Calculated properties

At the MACE-MPA-0 (machine-learned potential) level, Ti<sub>6</sub>CrNi<sub>5</sub> (Cmmm, No. 65) shows a formation energy from the elements of -0.31 eV/atom.

At the HSE06 level, Pb<sub>5</sub>GeSe<sub>3</sub>S<sub>3</sub> (P4/mmm, No. 123) (using the Pb<sub>5</sub>SnSe<sub>3</sub>S<sub>3</sub> cell parameters) shows a calculated minimum direct band gap of 0.790 eV.

At the B3LYP level, LiAcFeH<sub>6</sub> (P3m1, No. 156) (uniaxial strain ∥ [0001]: -1.5%, transverse dimensions constant) shows a calculated minimum direct band gap of 3.118 eV.

Experimentally, unstrained HgO (Pnma) has a band gap of 1.9 eV (powder). According to rev-vdW-DF2, HgO (P3221) (+1.5% biaxial strain in the (10-10) plane, other dimensions held) has a calculated VBM–CBM gap of 1.16 eV.

At the PET-OMat-S (machine-learned potential) level, Na<sub>4</sub>Cu<sub>2</sub>PSb (Amm2, No. 38) shows a compression modulus of 29 GPa.

According to LDA, Pb3STeSe (C2/m) (+1.2% biaxial strain in the (100) plane) (remark: doubtful) has a harmonic mean of the directional hole effective masses of 0.130 mₑ.

According to r²SCAN+D3(BJ), C12H8AuN5O3 (C2) (-0.75% biaxial strain in the (001) plane) has an average volume per atom of 11.2 A^3/atom.

According to PET-OMat-S (machine-learned potential), TlMgSbBr6 (P-31c) has a Voigt–Reuss–Hill shear modulus of 5.39 GPa, an isotropic Young's modulus in the Voigt–Reuss–Hill (VRH) scheme of 14.34 GPa, a highest Gamma-point phonon wavenumber of the calculated cell of 247.7 cm^-1, an energy difference ΔE with respect to the P312 ordered configuration of -0.046 meV/atom, a Poisson's ratio from the Hill-averaged bulk and shear moduli of 0.330 and a longitudinal wave velocity of the polycrystalline aggregate of 2.257 km s⁻¹.

In the lab, Mg2SnO4 (Fd-3m) shows a = 8.6 Å (H1_1 (spinel type), diffraction) and a density of 4.74 g/cm³. At the r2SCAN level, normal spinel Mg<sub>2</sub>SnO<sub>4</sub> shows an a of 8.567 angstrom, a density ρ of 4.888 g/cm3 and an avg. NN distance r<sub>NN</sub> of 2.002 angstrom.

At the AM05 level, BaSrMg<sub>5</sub>Hg<sub>5</sub> (Pmmm, No. 47) (using the BaSrMg<sub>5</sub>Ag<sub>5</sub> cell parameters) shows an average DOS within approximately ±0.4 eV of the Fermi level of 0.468 states/eV per atom.

At the r2SCAN level, TiRuSi (P-62m) shows a calculated VBM–CBM gap of 0.00 eV.

According to PBEsol, GaAl<sub>3</sub>P<sub>2</sub>Sb<sub>2</sub> (Cm, No. 8) (+3% (001) biaxial strain) has an energy relative to the unstrained structure of 15.62 meV/atom and a mean in-plane stress σ<sub>∥</sub> (positive = tensile) of 3.308 GPa.